| Crystal | Space group | Case | experiment | Method | Result |
|---|---|---|---|---|---|
| GaIn<sub>3</sub>O<sub>6</sub> | R3 | - | - | HSE03 | calculated widest gap near the Fermi level 2.758 eV; calculated gap between filled and empty levels 2.758 eV |
| FIPb | - | substitutional Bi on the Pb site in a sheet, under +1.5% of biaxial strain in its plane, 1 in 8 | - | PW91 | calculated widest gap near the Fermi level 0.981 eV |
| Hf<sub>3</sub>S<sub>6</sub>Se<sub>2</sub>Zr | Cm | neutral antisite Se on the S sublattice (site 4 of 6), 24-atom cell | - | HSE06@PBE | calculated widest gap near the Fermi level 1.246 eV; calculated gap between filled and empty levels 1.246 eV |
| SeTe<sub>3</sub>W<sub>2</sub> | P3m1 | - | - | DFT-PBE | calculated widest gap near the Fermi level 0.711 eV; calculated gap between filled and empty levels 0.711 eV |
| Ge<sub>3</sub>N<sub>8</sub>Si<sub>3</sub> | P-6 | neutral antisite Si on the Ge sublattice, 42-atom cell | - | HSE06@PBE | calculated widest gap near the Fermi level 4.785 eV; calculated gap between filled and empty levels 4.785 eV |
| magnesium germanium nitride | P3m1 | neutral O interstitial, under +2% of biaxial strain in the (0001) plane (on the ordered crystal's own axes), 36-atom cell | MgGeN2 (Pna21): band gap 4.28 eV (film, optical transmittance) | DFT (LDA) | calculated widest gap near the Fermi level 0.270 eV; calculated gap between filled and empty levels 0.270 eV |
| AsB<sub>2</sub>Sb | R3m | - | - | r2SCAN+D3(BJ) | calculated widest gap near the Fermi level 0.812 eV; calculated gap between filled and empty levels 0.812 eV |
| LaBiFe2O6 | R3 | - | LaBiFe2O6 (orthorhombic perovskite, Pnma): band gap 2.17 eV (ceramic, UV-Vis-NIR diffuse reflectance) | PBE0 | calculated widest gap near the Fermi level 4.053 eV; calculated gap between filled and empty levels 4.053 eV; largest spin moment on one atom 4.120 μB |